DFT results

DFT-r2SCAN run on ScCo2Ge2 (space group I4/mmm) finished: shear modulus = 75.9 GPa, Young's modulus = 188 GPa, Poisson ratio = 0.24, density = 7.02 g/cm³, hydrostatic bulk modulus = 120 GPa, universal anisotropy index = 0.10
DFT-r2SCAN run on NiRh4CuIn2 (space group P4/mmm) finished: electrons per atom (filled shells, In 5s) = 1.1, band centre from the Fermi level (filled shells, In 5s) = -6.32 eV, electrons per atom (filled shells, In 5p) = 2.1, band centre from the Fermi level (filled shells, In 5p) = -3.53 eV
DFT-r2SCAN run on MnFe3Ga2 (space group C2/c) finished: mean Bader basin volume (Mn) = 11.8 Å³, mean Bader basin volume (Fe) = 12.2 Å³, mean Bader basin volume (Ga) = 13.5 Å³
DFT-r2SCAN run on La2Pd3ZnAs4 (space group P-4m2) finished: absorption of a small sphere in water (400 to 700 nm) = 15 μm²/μm³, absorption of a small sphere in water (700 to 1350 nm) = 7.6 μm²/μm³
DFT-r2SCAN run on Cs5AgF6 (space group C2/m) finished: volume = 25.4 Å³ per atom
r2SCAN shifted to the HSE06 gap run on RbLiSeF6 (space group P312) finished: refractive index at 589 nm (across c) = 1.59, refractive index at 589 nm (along c) = 1.58
r2SCAN shifted to the HSE06 gap run on Ba2ScHO3 (space group P4/nmm) finished: refractive index at long wavelengths = 1.95, electronic permittivity = 3.82, refractive index at 589 nm = 2.00, birefringence at long wavelengths = 0.031, birefringence at 589 nm = 0.035, Abbe number = 31
DFT-r2SCAN run on GaAm2SbO7 (space group Imma) finished: sizes of spin moments (with spin-orbit coupling, Am) = 5.16 μB, net spin moment (with spin-orbit coupling) = 11.70 μB per formula unit
DFT-r2SCAN run on NaBa2Al2H11 (space group I4/mmm) finished: calculated least direct gap = 3.07 eV
DFT-r2SCAN run on α-aluminum sulfide (space group P6_1) finished: mean Bader charge (Al) = 2.35 e, mean Bader charge (S) = -1.57 e
DFT-r2SCAN run on ScNbFe2 (space group P4/mmm) finished: plasma frequency = 3.61 eV, rms Fermi velocity = 4.89 ×10⁵ m/s, resistivity times mean free path = 19.1 ×10⁻¹⁶ Ω m², lowest plasma frequency = 2.68 eV, highest plasma frequency = 4.00 eV, resistivity times mean free path along best axis = 15.8 ×10⁻¹⁶ Ω m²
DFT-r2SCAN run on sodium triborate (NaB3O5) (space group Pna2_1) finished: volume = 9.7 Å³ per atom [measured: NaB3O5 (P21/c): volume = 11.12 Å³/atom (diffraction)]
r2SCAN with spin–orbit coupling run on silica (SiO2) (space group Imma) finished: valence spin splitting = 0.00 meV, valence spin splitting coefficient α = 0.00 eV Å, conduction spin splitting = 0.00 meV, conduction spin splitting coefficient α = 0.00 eV Å
DFT-r2SCAN run on Zr2W2C3 (space group C2/m) finished: mean Bader basin volume (Zr) = 12.4 Å³, mean Bader basin volume (W) = 16.0 Å³, mean Bader basin volume (C) = 11.7 Å³
DFT-r2SCAN run on Sr2(OH)2IBr (space group Cm) finished: energy above hull = 10 meV/atom, cohesive energy = 4.18 eV/atom, density = 3.82 g/cm³, formation energy with spin-orbit coupling = -2.107 eV/atom
DFT-r2SCAN run on Y4Ir7Ga6 (space group Im-3m) finished: energy of formation = -0.84 eV per atom